Calculated properties

ilmenite-type MgGeO3 in R-3, -0.5% uniaxial strain along [1-100]
functional: HSE06
volume per atom: 9.6 Å³/atom
measured: unstrained MgGeO3 (R-3): volume 9.67 Å³/atom (diffraction)

Cr2PtPdNi2 in P4/mmm
functional: r2SCAN
remark: not the ground state; doubtful
ΔEf: 0.18 eV/atom

BeCu2ZrS4 in P1
functional: r2SCAN
volume per atom: 17.6 Å³/atom

CrFePt6 in P4/mmm, (110) biaxial strain, ε = -1.6%
functional: MACE-MPA-0 (machine-learned potential)
volume per atom: 14.8 Å³/atom

Zn2Cd2S2SeTe in Aem2
functional: r2SCAN
energy at which optical absorption first reaches 10 per micrometre: 2.978 eV
589 nm reflectivity: 22.23 %
RI at 589 nm: 2.774
k at 589 nm: 0.163
RI at 193 nm: 1.903
k at 193 nm: 2.040

Pu2Ni in P-62m
functional: rVV10
remark: not the ground state
density of electronic states g(E) within roughly 0.2 eV on either side of the Fermi level: 3.780 states/eV per atom
spin polarisation of the electronic states near the Fermi level: 74.77 %
largest local magnetic moment (spin contribution): 4.950 μB

L10 CoPt in P4/mmm, (001) biaxial strain, ε = +4.5%
functional: PBEsol
magnetization M: 1.17 μB/atom
measured: unstrained CoPt (P4/mmm): net moment 1.2 μB/atom

Hf2Co3Ge in P63/mmc
functional: PBEsol
remark: without LO-TO splitting
highest phonon wavenumber at q = 0 (without LO–TO splitting): 333 cm-1

Ni3AgCu2In2 in R3m
functional: HSE06
density of electronic states g(E) within roughly 0.2 eV on either side of the Fermi level: 0.385 states/eV per atom

Pt7Ge2Si2 in P3m1
functional: r2SCAN
ΔEf: -0.37 eV/atom

RuIrCo in P3m1, at 4 GPa
functional: optB88-vdW
magnetization M: 0.45 μB/atom

HfV3CN2 in Imm2
functional: mBEEF
remark: doubtful: it includes the strain energy of another functional's geometry
ΔEf: -0.92 eV/atom

Al4GaN4As in I-4m2
functional: PET-MAD-S 1.6 (machine-learned potential)
volume per atom: 12.5 Å³/atom

Cr8Ir in I4/mmm
functional: rSCAN
density of electronic states g(E) within roughly 0.2 eV on either side of the Fermi level: 0.930 states/eV per atom

V2MoSe6 in P-6m2
functional: HSE06
magnetization M: 0.22 μB/atom

Bi2Sb2STe5 in R3m, +2% uniaxial strain along [11-20]
functional: rSCAN
hole conductivity effective mass (directional harmonic mean): 0.833 m₀

TiIr2Ge in Fm-3m
functional: RPA@PBEsol
remark: doubtful: it includes the strain energy of another functional's geometry
ΔEf: -0.40 eV/atom

Mg3SnSe2Te2 in R3m
functional: PBEsol
ΔEf: -0.83 eV/atom

Hf2Zr2S5Se3 in Pm, sheared by +4.5% between the [100] and [010] axes
functional: r²SCAN+D3(BJ)
⟨dNN⟩: 2.563 angstrom
shortest S nearest-neighbour distance: 2.519 angstrom
d_max from S to its first coordination shell: 2.592 angstrom

Ge2SSe3 in P-1
functional: r²SCAN+D3(BJ)
volume per atom: 22.5 Å³/atom

Ba4PbSeI2 in P2/m
functional: SevenNet-0 (machine-learned potential)
ΔEf: -1.46 eV/atom

Rb2AgBr7 in I4/mmm
functional: DD-RSH-CAM
theoretical Eg^dir: 1.462 eV

Zr3CN2 in P6_3/mmc
functional: r2SCAN
theoretical density: 6.994 g/cm^3
⟨dNN⟩: 2.299 angstrom
unit cell dimension a: 3.219 angstrom
lattice parameter c: 16.60 angstrom

Ba2Co3P3 in Immm
functional: MACE-MPA-0 (machine-learned potential)
volume per atom: 20.2 Å³/atom